Crystal	Space group	Case	experiment	Functional	Result
Mn3FeO4	No. 16	-	-	r²SCAN+U	E_f -1.81 eV atom⁻¹
KNi2CoO6	No. 8	-	-	r²SCAN+rVV10	density ρ 4.09 g/cm³; ΔE vs. competing phases -33 meV/atom; cohesive energy 4.62 eV atom⁻¹
La2Rh	No. 62	-	-	GGA-PBE	E_f -0.54 eV atom⁻¹
V3Tc2F15	R32	-	-	r²SCAN+U	density ρ 3.44 g/cm³; ΔE vs. competing phases 28 meV/atom; DOS(EF) 0.19 per eV per atom
NiCuAl2	P4/mmm	-	-	r²SCAN	density ρ 5.96 g/cm³; ΔE vs. competing phases 19 meV/atom; cohesive energy 4.40 eV atom⁻¹; DOS(EF) 0.22 per eV per atom
Pb2Sb2Te5	No. 164	-	-	r²SCAN	average volume per atom 35.4 Å³ per atom
tetragonal CsAuBr3 perovskite	No. 139	-	-	r²SCAN+rVV10	density ρ 5.69 g/cm³; ΔE vs. competing phases -47 meV/atom; cohesive energy 2.83 eV atom⁻¹
TiWC2	Pnma	-	-	r²SCAN	density ρ 9.94 g/cm³; cohesive energy 7.31 eV atom⁻¹; DOS(EF) 0.19 per eV per atom
Cu2ZnTiSe4	No. 82	-	-	r²SCAN+rVV10	E_f -0.69 eV atom⁻¹
K2CSe3	No. 15	-	-	r²SCAN	net magnetic moment μ 0.00 Bohr magnetons per atom
KBiO2	No. 140	-	-	r²SCAN+rVV10	E_f -1.16 eV atom⁻¹
Cr2ReOsB2	No. 42	-	-	r²SCAN	density ρ 12.94 g/cm³; ΔE vs. competing phases 67 meV/atom; cohesive energy 6.08 eV atom⁻¹; DOS(EF) 0.50 per eV per atom
RuOBr2	No. 71	-	-	r²SCAN	E_f -0.71 eV atom⁻¹
HfV2	No. 141	spin polarization neglected	HfV2 (Fd-3m): volume = 16.97 Å³/atom (diffraction)	r²SCAN	average volume per atom 16.2 Å³ per atom
Ba2Ca(BO3)2	No. 12	-	volume = 13.76 Å³/atom (diffraction)	r²SCAN	average volume per atom 13.8 Å³ per atom
CdGaAlTe4	No. 7	-	-	HSE	computed energy gap 2.11 eV
KFeAs	P4/nmm	-	-	r²SCAN	density ρ 4.08 g/cm³; ΔE vs. competing phases 17 meV/atom; cohesive energy 3.17 eV atom⁻¹
Y2Ni2Si	No. 71	-	-	r²SCAN	G 41 GPa; Young modulus 108 GPa
Ti3Sn	No. 221	-	-	GGA-PBE	E_f -0.26 eV atom⁻¹
Rb2KInH6	No. 225	-	-	G0W0@r²SCAN	computed difference between the direct and fundamental G0W0 band gaps without excitonic effects 0.32 eV
NiCoAlO4	Imma	-	-	r²SCAN+U	net magnetic moment μ 0.00 Bohr magnetons per atom
LiIn2SbO6	No. 4	-	-	r²SCAN	ΔE vs. competing phases 36 meV/atom
NO3Cl	No. 4	-	-	rev-vdW-DF2	density ρ 1.94 g/cm³; ΔE vs. competing phases 36 meV/atom
Rh5Be4Ge	No. 12	-	-	r²SCAN	ΔE vs. competing phases 1 meV/atom; DOS(EF) 0.25 per eV per atom
As2TeSe2	No. 14	-	As2TeSe2 (amorphous): optical gap = 1.01 eV (optical absorption edge)	HSE	computed smallest direct band-gap energy Eg,dir 1.86 eV; computed Eg (with SOC) 1.61 eV
Ni3F8	P2	-	-	r²SCAN+U	density ρ 4.33 g/cm³; ΔE vs. competing phases 45 meV/atom
Ac2AlTiO6	I4/mmm	-	-	r²SCAN+U	average volume per atom 12.3 Å³ per atom
HSF	No. 4	-	-	r²SCAN+D4	net magnetic moment μ 0.00 Bohr magnetons per atom
Cu2TaPN4	No. 82	-	-	r²SCAN+rVV10	density ρ 7.52 g/cm³; ΔE vs. competing phases 79 meV/atom; cohesive energy 5.44 eV atom⁻¹
Sr2Pb2CuFeO6	No. 30	-	-	r²SCAN+U	E_f -1.94 eV atom⁻¹
K2FeSe2	No. 72	-	-	r²SCAN	average volume per atom 29.0 Å³ per atom
Li3YMo2O6	No. 12	-	-	r²SCAN+U	average volume per atom 10.9 Å³ per atom